MS-B86bl run on InGaSSe (space group P3m1), +1.5% biaxial strain in the (0001) plane, other dimensions held finished: theoretical smallest direct gap = 0.717 eV
MACE-MPA-0 (machine-learned potential) run on Pt2AuAl (space group P4/mmm) (remark: without LO-TO splitting) finished: highest zone-center phonon frequency = 179 cm-1
HSE06 run on AuAl2S3I (space group Cm) finished: theoretical band gap = 2.35 eV
PBEsol run on ordered SrS0.25Se0.75 (space group P4/mmm) finished: lowest optical phonon at the zone centre (negative if imaginary) = 50.02 cm⁻¹
SOGGA run on Y3Cu2 (space group Cmmm) finished: volume = 23.0 Å³/atom
HSE06 run on ScInS2 (space group R-3m), -1.5% biaxial strain in the (0001) plane finished: theoretical smallest direct gap = 2.054 eV, energy relative to the unstrained cell = 3.848 meV/atom, mean in-plane stress, positive in tension = -1.716 GPa
r2SCAN run on In2GaAlP4 (space group Cm) finished: volume = 23.0 Å³/atom
r2SCAN run on AgCd2GaS4 (space group I-42m) finished: mean electron effective mass = 0.16 m_e
HSE06 run on CoIr3Sb4Te4 (space group R3) (remark: without LO-TO splitting) finished: highest zone-center phonon frequency = 248 cm-1
rigid-ion Morse (force field) run on BaZnO2 (space group P3121), uniaxial [1-100] strain of -2% finished: volume = 17.0 Å³/atom; vs experiment: unstrained BaZnO2 (P3121): volume 16.84 Å³/atom (diffraction)
PBEsol run on IrRh3 (space group P4/mmm) finished: theoretical band gap = 0.00 eV
r2SCAN run on MgCd2ZnO4 (space group R3m) finished: mean electron effective mass = 0.18 m_e
r2SCAN run on Ti4CN3 (space group Amm2) finished: net magnetic moment = 0.21 μB/atom
SCAN run on ScNbW4 (space group F-43m) finished: volume = 17.5 Å³/atom
EAM (force field) run on Fe2Pt2Al (space group C2/m) finished: volume = 13.3 Å³/atom
r2SCAN run on YSc5AlN7 (space group R3m), uniaxial ε_[1-100] = -3%, ε_⊥ = 0 (remark: without LO-TO splitting) finished: highest zone-center phonon frequency = 717 cm-1
PBEsol run on Nb4Ni (space group Fmmm), under 4 GPa finished: volume = 15.7 Å³/atom
HSE06 run on Sn3HfO8 (space group P-4m2), under 2.5 GPa finished: theoretical smallest direct gap = 4.410 eV
CAM-B3LYP run on CdO (space group I4/m) finished: theoretical smallest direct gap = 4.438 eV; vs experiment: CdO (Fm-3m): smallest direct gap 2.35 eV (295 K)
r2SCAN run on GaAl2PN2 (space group P3m1) finished: volume = 13.4 Å³/atom
optPBE-vdW run on NaLi3Be2Te2S2 (space group Cm) (remark: doubtful: the cell and its end members may not have kept one structure) finished: energy of mixing from NaLi3Be2S4 and NaLi3Be2Te4 in the Cm structure = 20.09 meV/atom
TPSS run on Ta4Rh3 (space group P6/mmm) finished: density of states within about 0.2 eV of the Fermi level = 0.767 states/eV per atom
r2SCAN+SOC run on ordered Ta0.5Nb2.5Ru (space group I4/mmm) finished: volume = 16.9 Å³/atom
r2SCAN run on YScAg2 (space group P4/mmm) finished: density of states within about 0.2 eV of the Fermi level = 0.675 states/eV per atom, mean Fermi velocity = 4.632 10⁵ m/s, Drude plasma energy (mean over directions) = 4.675 eV, Drude plasma energy (in the basal plane) = 4.944 eV, Drude plasma energy (along c) = 4.084 eV, resistivity times mean free path, ρλ (mean over directions) = 12.29 10⁻¹⁶ Ω m²
HSE12s run on Cd2Hg3S3Se2 (space group Imm2), under biaxial strain of -1.2% in the (001) plane finished: theoretical smallest direct gap = 0.805 eV, energy relative to the unstrained cell = 1.225 meV/atom, mean in-plane stress, positive in tension = -0.606 GPa
WC run on K2MgC2O6 (space group R-3m) (remark: doubtful: it includes the strain energy of another functional's geometry) finished: formation energy = -1.96 eV/atom
mBEEF run on Mo2Ru3Al (space group P4/mmm) finished: density of states within about 0.2 eV of the Fermi level = 0.847 states/eV per atom
LDA run on Ti2MoAl (space group Fm-3m) finished: formation energy = -0.32 eV/atom
r2SCAN run on zinc-blende BeS, under biaxial strain of -1.5% in the (111) plane finished: theoretical band gap = 3.48 eV; vs experiment: unstrained BeS (F-43m): band gap 5.5 eV
PBEsol+DMFT run on VSb2 (space group I4/mcm), using the FeSb2 cell parameters finished: largest lasting moment of a d shell in the paramagnet = 0.547 μB, largest instantaneous moment of a d shell = 1.980 μB, mass enhancement of the quasiparticles = 1.449
OFR2 run on CuAgHgSiTe4 (space group I-4) finished: formation energy = -0.11 eV/atom
rSCAN run on Rb2SiH6 (space group Fm-3m) finished: hole mass (harmonic mean over directions) = 1.434 m_e